DFT results

ordered AlP₀.₅As₀.₅ in P3m1, no. 156 | GFN1-xTB (tight binding) | C44 26.99 GPa | Hill-averaged Poisson ratio 0.292 | empirical-model Hv 4.978 GPa | polycrystalline longitudinal elastic wave velocity vl 6.027 km s⁻¹ | aggregate shear-wave velocity VS 3.264 km s⁻¹ | Debye temperature from elastic wave velocities 390.3 K
CdSiN₂ in R3m, no. 160 | PET-OMat-S+D3(BJ) (machine-learned potential) | C44 45.95 GPa
ordered Nb₀.₂₅Ta₀.₇₅O₂ in P4/mmm, no. 123 | MACE-MPA-0 (machine-learned potential) | C44 31.73 GPa
Al2SeS in R3m | SevenNet-l3i5+D3(BJ) (machine-learned potential) | C44 1.50 GPa
RbC₈ (rubidium carbide) in P6/mmm, no. 191 | PET-MAD-S 1.6 (machine-learned potential) | C44 1.09 GPa
TiSiC₂ in P6₃mc, no. 186 | PET-OMat-S (machine-learned potential) | C44 42.09 GPa | Hill-averaged Poisson ratio 0.310 | polycrystalline longitudinal elastic wave velocity vl 8.861 km s⁻¹ | aggregate shear-wave velocity VS 4.646 km s⁻¹ | Debye temperature from elastic wave velocities 677.1 K
Pd-Pt-Ni compound PdPtNi₂ in R3̄m, no. 166 | EAM (force field) | C44 50.37 GPa | Hill-averaged Poisson ratio 0.357 | polycrystalline longitudinal elastic wave velocity vl 4.324 km s⁻¹ | aggregate shear-wave velocity VS 2.036 km s⁻¹ | Debye temperature from elastic wave velocities 291.1 K
Ag-Ni-In compound AgNi₃In₂ in P6̄m2, no. 187 | MACE-MPA-0 (machine-learned potential) | C44 29.57 GPa
InGa2PAs2 in I-4m2 | MACE-MPA-0 (machine-learned potential) | C44 41.51 GPa | Hill-averaged Poisson ratio 0.293 | empirical-model Hv 4.607 GPa | polycrystalline longitudinal elastic wave velocity vl 4.617 km s⁻¹ | aggregate shear-wave velocity VS 2.496 km s⁻¹ | Debye temperature from elastic wave velocities 285.2 K
Fe in Fm-3m | DFT-PBE (remark: doubtful) | C44 248.4 GPa | Hill-averaged Poisson ratio 0.241 | polycrystalline longitudinal elastic wave velocity vl 7.589 km s⁻¹ | aggregate shear-wave velocity VS 4.433 km s⁻¹ | Debye temperature from elastic wave velocities 674.0 K; vs observed: Fe (Im-3m): longitudinal speed of sound 5940 m/s (298 K), transverse speed of sound 3.24 km/s (polycrystal, 295 K), Debye temperature 453 K (calorimetric, fit to whole heat capacity curve); Fe (α): Poisson's ratio 0.29 (298 K, isotropic solid)
Ba₂CrSi₂O₈ in P4bm, no. 100 | MACE-MPA-0 (machine-learned potential) | C44 20.54 GPa | Hill-averaged Poisson ratio 0.317 | polycrystalline longitudinal elastic wave velocity vl 5.405 km s⁻¹ | aggregate shear-wave velocity VS 2.795 km s⁻¹ | Debye temperature from elastic wave velocities 377.4 K
ordered HgS₀.₅Se₀.₅ in P6₃mc, no. 186 | PET-MAD-S 1.6 (machine-learned potential) | C44 11.66 GPa | Hill-averaged Poisson ratio 0.376 | polycrystalline longitudinal elastic wave velocity vl 2.982 km s⁻¹ | aggregate shear-wave velocity VS 1.330 km s⁻¹ | Debye temperature from elastic wave velocities 147.2 K
Cs₂ZrWCl₆ (cesium zirconium tungsten chloride) in P3̄m1, no. 164 | PET-MAD-S 1.6 (machine-learned potential) | C44 17.70 GPa | Hill-averaged Poisson ratio 0.261 | polycrystalline longitudinal elastic wave velocity vl 3.022 km s⁻¹ | aggregate shear-wave velocity VS 1.718 km s⁻¹ | Debye temperature from elastic wave velocities 188.5 K
Cd₄Zn₄S₃Te₅ in P3m1, no. 156 | MACE-MPA-0 (machine-learned potential) | C44 12.55 GPa | Hill-averaged Poisson ratio 0.358 | polycrystalline longitudinal elastic wave velocity vl 3.399 km s⁻¹ | aggregate shear-wave velocity VS 1.600 km s⁻¹ | Debye temperature from elastic wave velocities 173.6 K
Sr₃Mn₂O₅Br₂ in I4/mmm, no. 139 | MACE-MPA-0 (machine-learned potential) (remark: doubtful: it relaxed to a cell whose proportions differ from the given one's by over 8%) | C44 4.88 GPa | Hill-averaged Poisson ratio 0.259
ordered Sn₀.₂₅Si₀.₇₅ in P3m1, no. 156, on the lattice of GeSi3 | PET-OMat-S (machine-learned potential) | C44 25.58 GPa